Computed values

Task: estimate the GGA-PBE result for PbCl2-type BaI2 (+4.5% biaxial strain in the (001) plane) (remark: without LO-TO splitting).
Answer: maximum zone-center phonon frequency (no LO-TO splitting) 98 cm-1

Task: estimate the PET-OMat-S (machine-learned potential) result for TaSiCSn (Pmm2, orthorhombic) (remark: without LO-TO splitting).
Answer: maximum zone-center phonon frequency (no LO-TO splitting) 806 cm-1

Q: What does GGA-PBE give for HfSiO4 (Cmmm, orthorhombic) (remark: without LO-TO splitting)?
A: The maximum zone-center phonon frequency (no LO-TO splitting) is 832 cm-1.
Measurements on HfSiO4 (I41/amd) find a highest zone-centre phonon of 1018 cm⁻¹ (Raman spectroscopy).

Q: What does GGA-PBE give for a 2D form of ordered In0.5Ga0.5S (on the lattice of InGaSe2) (remark: without LO-TO splitting)?
A: The maximum zone-center phonon frequency (no LO-TO splitting) is 285 cm-1.

Task: estimate the vdW-DF2 result for CuAu-type CuInSe2 (at 1.5 GPa) (remark: without LO-TO splitting).
Answer: maximum zone-center phonon frequency (no LO-TO splitting) 187 cm-1
Experiment gives CuInSe2 (I-42d) at ambient pressure a highest zone-centre phonon of 212 cm⁻¹ (unpolarised far-infrared reflectivity).

Task: estimate the SevenNet-l3i5 (machine-learned potential) result for InGaS3 (C2/m, monoclinic) (remark: without LO-TO splitting).
Answer: maximum zone-center phonon frequency (no LO-TO splitting) 351 cm-1

Task: estimate the GGA-PBE result for HfS2 (P21/c, monoclinic) (remark: without LO-TO splitting).
Answer: maximum zone-center phonon frequency (no LO-TO splitting) 392 cm-1
Experimentally, HfS2 (1T, P-3m1) has a highest zone-centre phonon of 340.2 cm⁻¹ (300 K, Raman scattering).

Q: What does PET-OMat-S (machine-learned potential) give for Ni3Ag3Sn2 (Pm, monoclinic) (remark: without LO-TO splitting)?
A: The maximum zone-center phonon frequency (no LO-TO splitting) is 226 cm-1.

Q: What does DFT-LDA give for antiperovskite Ca3SnO (+2.25% uniaxial strain along [001], other dimensions held) (remark: without LO-TO splitting)?
A: The maximum zone-center phonon frequency (no LO-TO splitting) is 325 cm-1.

Task: estimate the DFT-LDA result for NaAlSi (P4/nmm, tetragonal) (+2.25% biaxial strain in the (001) plane, other dimensions held) (remark: without LO-TO splitting).
Answer: maximum zone-center phonon frequency (no LO-TO splitting) 387 cm-1

Q: What does Stillinger-Weber (force field) give for Hg6S3SeTe2 (P3m1) (remark: without LO-TO splitting)?
A: The maximum zone-center phonon frequency (no LO-TO splitting) is 335 cm-1.

Task: estimate the PET-MAD-S 1.6 (machine-learned potential) result for Cs3HBr2 (P-6m2, hexagonal) (remark: without LO-TO splitting).
Answer: maximum zone-center phonon frequency (no LO-TO splitting) 524 cm-1

Q: What does PET-OMat-S (machine-learned potential) give for Ge7Si3 (R3m) (remark: without LO-TO splitting)?
A: The maximum zone-center phonon frequency (no LO-TO splitting) is 453 cm-1.

Task: estimate the RPBE result for ordered InAs0.5Sb0.5 (P-4m2, tetragonal) (at 3 GPa) (remark: without LO-TO splitting).
Answer: maximum zone-center phonon frequency (no LO-TO splitting) 207 cm-1

Q: What does GGA-PBEsol give for NbRuCoAl (P4mm, tetragonal) (-1% uniaxial strain along [001]) (remark: without LO-TO splitting)?
A: The maximum zone-center phonon frequency (no LO-TO splitting) is 391 cm-1.

Q: What does GGA-PBEsol give for CuPt-ordered In0.5Ga0.5Sb (at 4 GPa) (remark: without LO-TO splitting)?
A: The maximum zone-center phonon frequency (no LO-TO splitting) is 226 cm-1.